Calculated properties

As measured, undoped LiO (P63/mmc) has an optical gap of 3.0 eV (powder, 295 K, UV/Vis diffuse reflectance).
Q: What does DSH give for a Mg substitutional on Li (site 2 of 2) in Föppl-structure lithium peroxide (1 in 16) (remark: doubtful)?
A: The calculated widest gap near the Fermi level is 2.449 eV.

Q: What does DFT (r2SCAN) give for Ge4 Ir2 La1 Sr1(010) in Amm2, #38 (11.0 Å film)?
A: The density of states within about 0.2 eV of the Fermi level is 0.563 states/eV per atom.